Computed values

Formula; Symmetry; Case; Functional; Remark; Result; experiment
scheelite-type HfSiO₄; -; -; PW91; doubtful: it includes the strain energy of another functional's geometry; ΔHf -3.21 eV per atom; HfSiO4 (I41/amd): formation enthalpy = -3.542 eV/atom (powder, 298 K, drop solution calorimetry)
Al₆CuNi₄Pt; Pm; +1.5% uniaxial strain along [010]; GGA-PBEsol; -; volume per atom 12.4 Å^3/atom; -
ZnLi₆O₄; P4₂/nmc; +1.5% biaxial strain in the (001) plane; RPBE; -; frequency of the lowest Γ-point optical mode (negative values denote imaginary frequencies) 129.3 1/cm; -
Sn₅CuO₆; P4mm; +2.4% biaxial strain in the (001) plane; LDA; -; volume per atom 16.4 Å^3/atom; -
Al₂GaScO₆; R3; -; GGA-PBE; -; electron effective mass m* 0.47 m_0; -
MnP-type NiSi; Pnma; -; GGA-PBEsol; -; volume per atom 11.8 Å^3/atom; volume = 12.15 Å³/atom (diffraction)
rutile HfO₂; P4₂/mnm; -; PET-OMAD-S (machine-learned potential); -; "elastic tensor component C11 191.9 GPa; elastic tensor component C12 256.1 GPa; elastic tensor component C13 147.6 GPa; elastic tensor component C33 462.7 GPa; elastic tensor component C44 99.92 GPa"; -
NbScO₄; P-4m2; -; TPSS; -; harmonic average of the effective mass of holes over crystal directions 1.256 m_0; -
Nb₂FeNaO₆; P4/mmm; at 2.5 GPa; GGA-PBE; -; volume per atom 12.4 Å^3/atom; -
CrMoO6; -; sheet; GGA-PBEsol; doubtful; valence band maximum below the vacuum level 8.64 eV; -
BeBrCl; Pbam; -3% uniaxial strain along [001]; MACE-MPA-0+D3(BJ) (machine-learned potential); -; volume per atom 24.9 Å^3/atom; -
NbMoRu6; P4/mmm; -; PW91; -; frequency of the lowest Γ-point optical mode (negative values denote imaginary frequencies) 127.1 1/cm; -
LiNbO3; C2/m; +1.6% uniaxial strain along [100]; MACE-MPA-0 (machine-learned potential); -; volume per atom 12.8 Å^3/atom; unstrained LiNbO3 (R3c): volume = 10.62 Å³/atom (293 K, diffraction)
MnCdSeTe; Cm; -; GGA-PBEsol; doubtful: the gap is so narrow that the bands may be inverted; harmonic average of the effective mass of holes over crystal directions 0.114 m_0; -
cubic HfPbO₃; Pm-3m; -; GGA-PBEsol; -; ΔHf -2.63 eV per atom; -
GaTlPAs; R3m; -; PET-MAD-S 1.6 (machine-learned potential); -; volume per atom 25.2 Å^3/atom; -